Computed values

According to PBE, Li8HfO6 [R-3] (ε_biax = +2.4% in the (11-20) plane, all other strains zero) has a theoretical band gap of 5.36 eV. According to r2SCAN, BiSbSe3 [R3m] (8 GPa) has a theoretical band gap of 0.00 eV. At the PBEsol level, Co3Al [P-3m1] (remark: not the ground state) shows a theoretical band gap of 0.00 eV. At the GLLB-SC level, MgZnO2 [P3m1] ((10-10) biaxial strain, ε = -1%) shows a theoretical band gap of 3.86 eV. When MgZnO2 (alloy, P63mc) is measured, the band gap is 4.5 eV (film). According to GW (G0W0 from PBE), tetragonal barium titanium oxide [P4mm] has a theoretical band gap of 3.28 eV. Experiment gives it a band gap of 3.3 eV (n-type). At the r2SCAN0 level, β-silicon nitride [P63/m] shows a theoretical band gap of 6.92 eV. As measured, Si3N4 (amorphous) has a band gap of 5.0 eV (stoichiometric). According to vdW-DF-cx, moissanite-6H (silicon carbide) (relaxed from P63mc) has a theoretical band gap of 1.98 eV. Measurements on it find a band gap of 2.86 eV (6H, 298 K, indirect). At the PBEsol level, CuPt-ordered Ga2AsSb [R3m] (1.5 GPa) shows a theoretical band gap of 0.00 eV. As measured, GaAs0.5Sb0.5 (alloy, F-43m) at ambient pressure has a band gap of 0.81 eV. According to PBEsol, a two-dimensional structure of VTaAs2Br2 has a theoretical band gap of 0.00 eV. At the PBE level, LiZnBiS4 [I-4] (0.5 GPa) shows a theoretical band gap of 0.63 eV. According to PBE, SiGe [Pmma] ((100) biaxial strain, ε = -1.2%) has a theoretical band gap of 0.26 eV. Experiment gives Si0.5Ge0.5 (alloy, amorphous) an optical gap of 1.43 eV (film, hydrogenated a-Si,Ge:H, about 50 at.% Ge, magnetron sputtered, Tauc plot). According to WC, Hf2SiN4 [Cc] has a theoretical band gap of 2.18 eV. At the PBEsol level, PbBi [C2/m] (+1% uniaxial deformation along [100]) shows a theoretical band gap of 0.00 eV. According to PBEsol, SrFeNC2 [P4/mmm] (with the lattice vectors of SrFeNO2) has a theoretical band gap of 0.00 eV. According to LDA, Cu3TaSe3S [R3m] has a theoretical band gap of 1.54 eV. According to HSE06@PBE, GaAlN2 [P3m1] ((0001) biaxial strain, ε = +1%) has a theoretical band gap of 4.11 eV.